Calculated properties

With r2SCAN, we obtain for La4Pd3O8 in I4/mmm, tetragonal a volume per atom of 15 Å³/atom. Calculations on Cd4S3Se in I4/mmm (-1% uniaxial strain along [100]) with r2SCAN yield a volume per atom of 21 Å³/atom. Calculations on IrCo3GeSi3 in R3, rhombohedral with PET-OMat-S (machine-learned potential) yield a volume per atom of 12 Å³/atom. Calculations on Na3TeF in Pm-3m, cubic (-1.6% (001) biaxial strain) with LDA yield a volume per atom of 19 Å³/atom. With r2SCAN+rVV10, we obtain for Hf2ZrTi3N6 in C2/m, monoclinic (pressurized to 9 GPa) a volume per atom of 10 Å³/atom. Calculations on Ba2BeN2 in I4/mmm, tetragonal with PBEsol yield a volume per atom of 20 Å³/atom. With r2SCAN, we obtain for ScCdSn in Cmcm a volume per atom of 22 Å³/atom. With r2SCAN, we obtain for chalcopyrite ZnSiAs2 (pressurized to 2 GPa) a volume per atom of 21 Å³/atom. With PBEsol, we obtain for Sn3SiGe4 in Pm a volume per atom of 27 Å³/atom. With PBEsol, we obtain for CsO4I in F-43m, cubic a volume per atom of 25 Å³/atom. When CsO4I (Pnma) is measured, the volume is 21.20 Å³/atom (diffraction). Calculations on SrNiTeO6 in P312 (+1.2% biaxial strain in the (0001) plane) with r2SCAN+rVV10 yield a volume per atom of 13 Å³/atom. With SOGGA11, we obtain for Rh2GeSb in Pmc21 a volume per atom of 17 Å³/atom. With PBEsol, we obtain for Rh2GaGe in Fm-3m a volume per atom of 14 Å³/atom. Calculations on Cd3S2Se in C2, monoclinic with BEEF-vdW yield a volume per atom of 24 Å³/atom. Calculations on MgZnPb2As4 in I-4, tetragonal (-1.2% [100] uniaxial strain) with r2SCAN yield a volume per atom of 28 Å³/atom. Calculations on Zr2TiAu in P4/mmm, tetragonal with EAM (force field) yield a volume per atom of 21 Å³/atom.